Simulation summary

Al2 O5 Ru1 (No. 14); DFT-r2SCAN; E_f -2.49 eV per atom
Mn2 S4 V1 (No. 8); r²SCAN+rVV10 (remark: the magnetic order is undecided); magnetic moment 0.00 μB/atom
Hf1 Mn3 N5 Sr1 (No. 160); DFT-r2SCAN; theoretical density 6.71 g cm⁻³; energy relative to competing phases 158 meV atom⁻¹; E_coh per atom 5.02 eV per atom; total DOS at the Fermi energy 0.47 per eV per atom
C1 O6 Si2 (No. 141); r²SCAN+rVV10; calculated energy band gap 6.46 eV
Mg4 Na4 Pb3 (No. 47); DFT-r2SCAN; magnetic moment 0.00 μB/atom
Ba4 P4 Si1 (No. 218); the study of doping limits (r²SCAN, against HSE06's band edges); Fermi-level limit for hole doping, measured upward from the top of the valence band 0.19 eV; n-type Fermi-level pinning position below the conduction band edge 0.13 eV
cadmium(II) telluride (CdTe) (No. 205); HSE06+D3; volume per atom 30.1 Å3/atom; vs experiment: CdTe (F-43m): volume = 34.01 Å³/atom (diffraction)
S3 Sb4 Se3 (No. 11); r²SCAN+rVV10; G 14 GPa; elastic modulus (E) 36 GPa
F7 Mn1 Sc1 (No. 74); r²SCAN+U; largest local moment 2.40 μB; Js 0.00 T; E(lowest non-FM order) − E(FM) -1 meV per magnetic atom
Si5 Y1 (No. 115); DFT-r2SCAN; theoretical density 3.23 g cm⁻³; energy relative to competing phases 228 meV atom⁻¹; E_coh per atom 4.67 eV per atom; total DOS at the Fermi energy 0.45 per eV per atom
molybdenum tetrasulfide (MoS4) (No. 65); DFT-HSE06; calculated energy band gap 0.00 eV; vs experiment: MoS4 (amorphous): optical gap = 1.55 eV (film, S/Mo ratio approximately 4, pulsed laser deposited, Tauc plot)
Al2 Fe1 Rh1 (No. 225), spin-unpolarized; DFT-r2SCAN; E_f -0.63 eV per atom